Simulation summary

Task: estimate the PBEsol0 result for AgAl3As2Se2 (No. 115).
Answer: calculated band gap 2.63 eV

Task: estimate the WC result for SnSiGe2 (No. 115) (P = 1 GPa).
Answer: calculated band gap 0.00 eV

Task: estimate the DD-r2SCANH result for ScGaAl2N4 (No. 160) ((0001) plane strained biaxially by +2.25%).
Answer: calculated band gap 4.16 eV

Task: estimate the r2SCAN+rVV10 result for LuInN2 (I41/amd).
Answer: calculated band gap 1.53 eV

Task: estimate the HSE06+D3(BJ) result for InS (indium monosulfide) (No. 225).
Answer: calculated band gap 0.00 eV
When InS (Pnnm) is measured, the band gap is 1.9 eV (single crystal, 300 K, optical measurements).

Q: What does HSE12s give for Zr4SnGe (No. 74)?
A: The calculated band gap is 0.00 eV.

Task: estimate the DD-PBE0 result for In3AlP4 (R3m) (+2.25% shear strain between [11-20] and [0001]).
Answer: calculated band gap 1.71 eV
In the lab, In3AlP4 (alloy, P63mc) shows a band gap of 2.05 eV (nanostructure, 300 K, cathodoluminescence).

Task: estimate the optB88-vdW result for CuIn4AlTe8 (P-42m).
Answer: calculated band gap 0.22 eV

Task: estimate the LAK result for KHBr2 (I4/mcm).
Answer: calculated band gap 5.27 eV

Q: What does HSE12s give for Ni6GeAs (P4/mmm) (on the lattice of Ni6SnAs)?
A: The calculated band gap is 0.00 eV.

Q: What does DD-RSH-CAM give for K2CdSiSe4 (No. 82)?
A: The calculated band gap is 3.70 eV.

Q: What does HSE06 give for CaSc2ZrO6 (No. 146)?
A: The calculated band gap is 6.08 eV.

Q: What does DD-r2SCANH give for Ga7P5As2 (No. 160) (cell parameters taken from Al7P5As2)?
A: The calculated band gap is 1.98 eV.

Task: estimate the HSE12 result for Sc3C (No. 193).
Answer: calculated band gap 0.00 eV

Q: What does r2SCAN give for SrScZn4 (No. 47) (cell parameters taken from CaScZn4)?
A: The calculated band gap is 0.00 eV.

Q: What does SCAN give for KCdSbCl6 (No. 149) (under biaxial strain of -3% in the (0001) plane, other dimensions fixed)?
A: The calculated band gap is 3.63 eV.

Q: What does HSE06 give for CuScSi2O6 (R32)?
A: The calculated band gap is 3.02 eV.

Q: What does PBEsol give for Cs3AuI2 (No. 139)?
A: The calculated band gap is 2.84 eV.

Q: What does HISS give for TaNi6Cd (No. 123) (cell parameters taken from TaNi6In)?
A: The calculated band gap is 0.00 eV.

Task: estimate the CAM-B3LYP result for Zn3InAlSe3S3 (No. 1).
Answer: calculated band gap 5.35 eV

Task: estimate the rSCAN result for Sc3Se2S (No. 71) (uniaxial strain ∥ [001]: -1%).
Answer: calculated band gap 0.00 eV

Task: estimate the HSEsol result for Na2TlPO4 (No. 121).
Answer: calculated band gap 4.71 eV

Q: What does PBEsol+D3(BJ) give for AgBi3O6 (No. 10)?
A: The calculated band gap is 0.78 eV.

Q: What does ωB97X give for ilmenite-type MnNiO3 (R-3) (-3% biaxial strain in the (0001) plane, other dimensions held)?
A: The calculated band gap is 8.44 eV.
Experimentally, MnNiO3 (rhombohedral, R-3) has a band gap of 2.2 eV (nanostructure, UV-visible absorption).

Q: What does HSE12s give for La5Ag (P4/mmm) (+3% biaxial strain in the (110) plane, other dimensions held)?
A: The calculated band gap is 0.00 eV.

Task: estimate the PBE0 result for Cs2ThBr5I (No. 107).
Answer: calculated band gap 5.59 eV

Q: What does LDA give for YSbO4 (Cmmm)?
A: The calculated band gap is 1.54 eV.

Q: What does ωB97X give for Al2NP (No. 26) (under biaxial strain of -3% in the (010) plane, other dimensions fixed)?
A: The calculated band gap is 6.20 eV.

Task: estimate the LDA result for RhRuAl2 (No. 225) (cell parameters taken from RhCoAl2).
Answer: calculated band gap 0.00 eV

Task: estimate the HSE06 result for Na2LaBiS4 (No. 10).
Answer: calculated band gap 2.54 eV

Task: estimate the TASK result for KNa2SbO4 (No. 121).
Answer: calculated band gap 4.65 eV

Task: estimate the r2SCAN result for K2Mg3GeP4 (C222).
Answer: calculated band gap 1.12 eV